DFT results

| formula | symmetry | system | observed | method | remark | result |
|---|---|---|---|---|---|---|
| Ge3Sn3N8 | P-6 | Ge-site Al (AlGe), sublattice concentration 1/6 | - | PW91 | doubtful: the moment doesn't fit the electron count, so bands are partly filled on this k-mesh | total spin moment m_s of the cell 0.524 μB; highest spin magnetic moment among all atomic sites 0.222 μB |
| 1T-PtSe2 | - | - | a = 3.727 Å (1T bulk) | rev-vdW-DF2 | - | a 3.781 Å; unit-cell edge length c 4.997 Å |
| SnSi2Ge3 | P3m1 | (11-20) surface, 4.1 Å film, hydrogen-capped | - | LDA | - | ionization potential (IP) 4.89 eV |
| Hf2ZrS6 | C2/m | sheet, 1 layer | - | PBE+D3(BJ) | - | calculated E_g (direct) 1.245 eV |
| In2Sc6CN | Fm-3m | In-site Cd (CdIn), sublattice concentration 1/8 | - | PBE | - | N(E) within ~0.4 eV of E_F 0.357 states/eV per atom |
| SnZrSe4 | P2/m | two-dimensional (2D) nanosheet, 1 monolayer | - | PBE+D3(BJ) | - | work function 5.82 eV |
| WSSe | Cm | two-dimensional (2D) nanosheet, 2 layers thick | WSSe (P3m1): optical gap 1.9 eV (film, 1 layer, 0 K, photoluminescence) | HSE06@PBE | - | calculated bandgap energy 1.91 eV |
| CdSe | - | (110) film, about 13 Å thick, with S for the outermost Se | - | HSE06@PBE | - | E_vac − E_CBM 4.53 eV |
| Au2O3 (010) surface | Fdd2 | 12.8 Å thin film | - | PBE | - | E_vac − E_CBM 6.29 eV |
| VNbTa2N4 | Amm2 | - | - | SevenNet-0 (machine-learned potential) | - | V/N 10.6 Å³ per atom |
| Mo2W2Ta | Fmm2 | - | - | PBE | - | N(E) within ~0.2 eV of E_F 0.463 states/eV per atom |
| alpha-cristobalite SiO2 (001) surface | - | 8.8 Å thin film | SiO2 (amorphous): mean surface energy 0.259 J/m² (296 K, heat of solution) | PBEsol | - | γ_surf 2.06 J/m² |
| Ga2TeSe | P3m1 | two-dimensional (2D) nanosheet, 3 layers thick | - | PBEsol+D3(BJ) | doubtful | E_vac − E_CBM 4.58 eV |
| GaInSe2 | - | two-dimensional (2D) nanosheet | - | PBEsol | doubtful | ionization potential (IP) 6.06 eV |
| MgZnSiO4 | I212121 | neutral Si vacancy, 28-atom cell | - | PBE+D3 | - | total spin moment m_s of the cell 4 μB; highest spin magnetic moment among all atomic sites 0.809 μB |
| PtFeSi4 | R-3m | neutral Si vacancy (VSi) (3-fold site), calculated in a cell of 24 atoms | - | PBEsol | - | N(E) within ~0.4 eV of E_F 0.474 states/eV per atom |
| Nb3Co5Ni3 | Cm | - | - | LDA | - | N(E) within ~0.4 eV of E_F 1.222 states/eV per atom; spin polarization near the Fermi level -13.56 %; highest spin magnetic moment among all atomic sites 0.348 μB |
| Pb2Mo | P6222 | - | - | PBE | doubtful: it includes the strain energy of another functional's geometry | formation enthalpy 0.70 eV atom⁻¹ |
| PdCd3 | Pm-3m | - | - | PBEsol | - | a 4.168 Å |
| V3Ga | Cmmm | (010) surface, 4.2 Å film | bulk V3Ga (β, Cr3Si type, Pm-3n): band gap 0 eV (a metal, no gap) | PBE | - | calculated bandgap energy 0.00 eV |
| Cu2Sb-type AlMnGe | P4/nmm | Mn-site Co (CoMn), 12.5% Co-doped | - | PBEsol | - | N(E) within ~0.4 eV of E_F 0.524 states/eV per atom; spin polarization near the Fermi level -34.42 %; total spin moment m_s of the cell 11.22 μB; highest spin magnetic moment among all atomic sites 1.857 μB |
| AlPO4 (001) surface | P21 | 4.5 Å thin film | - | r²SCAN | - | E_vac − E_CBM 2.31 eV |
| fluorite-type LuH2 (110) surface | - | 3.5 Å thin film | - | PBEsol | - | distance between the top and bottom atomic planes of the slab 2.045 Å; shortest interatomic contact 2.078 Å |
| Bi2Te3 | R-3m | two-dimensional (2D) nanosheet, 2 layers thick | Bi2Te3 (R-3m): electron affinity 5.2 eV | rev-vdW-DF2 | - | E_vac − E_CBM 4.70 eV |
| WNbS2Se2 | Cm | two-dimensional (2D) nanosheet, 2 layers thick | - | PBE+D3(BJ) | - | average nearest-neighbor distance 2.462 Å; thickness between the outermost atoms 9.349 Å; average interlayer spacing 6.059 Å |
| Mo3CrC2N2 (11-20) surface | P-3m1 | 5.7 Å thin film | - | PBEsol | doubtful | N(E) within ~0.2 eV of E_F 0.703 states/eV per atom |
| SnZrS4 | P2/m | two-dimensional (2D) nanosheet, 1 monolayer | - | r2SCAN+D3(BJ) | - | formation enthalpy -1.08 eV atom⁻¹ |
| RbCsSe (100) surface | P4/nmm | 5.7 Å thin film | - | PW91 | - | E_vac − E_CBM 0.46 eV |
| Ga3Zr | I4/mmm | - | a = 3.971, c = 8.729 Å (diffraction) | PBE | - | a 3.919 Å; unit-cell edge length c 9.175 Å; density 7.080 g cm⁻³; average nearest-neighbor distance 2.771 Å; shortest interatomic contact 2.771 Å |
| C54 TiSi2 (100) surface | - | 4.8 Å thin film | TiSi2 (Fddd): work function 3.95 eV | PW91 | - | work function 3.93 eV |
| SnSi4Ge5 | Cm | - | - | LAK | - | calculated largest gap near E_F 0.802 eV; calculated energy gap between occupied and unoccupied states 0.802 eV |
| zinc-blende GaSb | F-43m | - | - | PBE | - | V/N 30.0 Å³ per atom |